First-principles data

crystal  symmetry  system  method  remark  result  measured
CuPt-ordered AlInP₂  -  under an applied pressure of 0.5 GPa  GGA-PBEsol  -  lowest zone-centre optic mode frequency (negative when imaginary) 74.39 cm-1  -
rhombohedral Pb₄Se₃Te  R3̄m  -  TPSS  -  theoretical direct band gap 0.417 eV  -
trigonal CaAs₂O₆  P3̄1m  -  GW (G0W0@PBE)  -  theoretical direct band gap 5.840 eV  -
orthorhombic Zn₂MgSe₃  Imm2  +1.5% [001] uniaxial strain  GGA-PBEsol  -  directionally averaged hole effective mass (harmonic mean) 0.310 m_e; total energy per atom referenced to zero strain 0.633 meV per atom; uniaxial stress σ (positive in tension) 0.618 GPa  -
tetragonal Al₂CuRh  P4/mmm  -  GGA-PBEsol  -  electronic density of states near the Fermi level (within about 0.2 eV) 0.296 states/eV per atom; avg. Fermi velocity v_F 7.136 10⁵ m/s; VRH shear modulus G 70.46 GPa; polycrystalline Young's modulus (Hill) 184.9 GPa; C11 223.4 GPa; C12 131.5 GPa  -
MoWO₆  -  2D sheet, ε_biax = +1% in plane  GGA-PBE  doubtful  E_vac − E_F 8.61 eV  -
Zn5S4Se  R3m  -  Stillinger-Weber (force field)  without LO-TO splitting  highest optical phonon frequency at Γ 467 cm-1  -
rutile-type CaBr₂  -  under an applied pressure of 2 GPa  HSE06@PBE  -  theoretical direct band gap 5.933 eV  -
AgBr  Cmcm  -  GLLB-SC  -  m_e* 0.19 m_e  AgBr (phase not stated): electron mass = 0.2897 m_e (polaron mass, at 5 K or lower, cyclotron resonance)
trigonal Sn₂ZnNi  P3̄m1  -  r²SCAN  -  E_f -0.12 eV per atom  -
hexagonal AlGaIn₂O₆  P6̄m2  under uniaxial strain of +1.6% in the [0001] direction, other dimensions fixed  GGA-PBE  -  mean nearest-neighbor separation 2.000 Å; min. O–1NN distance 1.912 Å; longest center-to-vertex distance in the O coordination polyhedron 2.218 Å  -
Zn3Ag5  Pm  -  SevenNet-0 (machine-learned potential)  -  E_f -0.05 eV per atom  -
rhombohedral FePd  R3̄m  in the unit cell of NiFe  GGA-PBE  doubtful  electronic density of states near the Fermi level (within about 0.2 eV) 0.694 states/eV per atom; DOS spin polarization near E_F -36.99 %  -
cubic SnTiPb₂O₆  Fm3̄m  -  TPSS  -  theoretical direct band gap 2.564 eV  -
β-BiI  -  -  HSE  -  theoretical direct band gap 1.051 eV  band gap = 0.12 eV (at 316 K, by angle-resolved photoemission, on a single crystal)
Ti2ZrTaSi4  Pm  -  PET-OMat-S (machine-learned potential)  -  bulk modulus B 155 GPa  -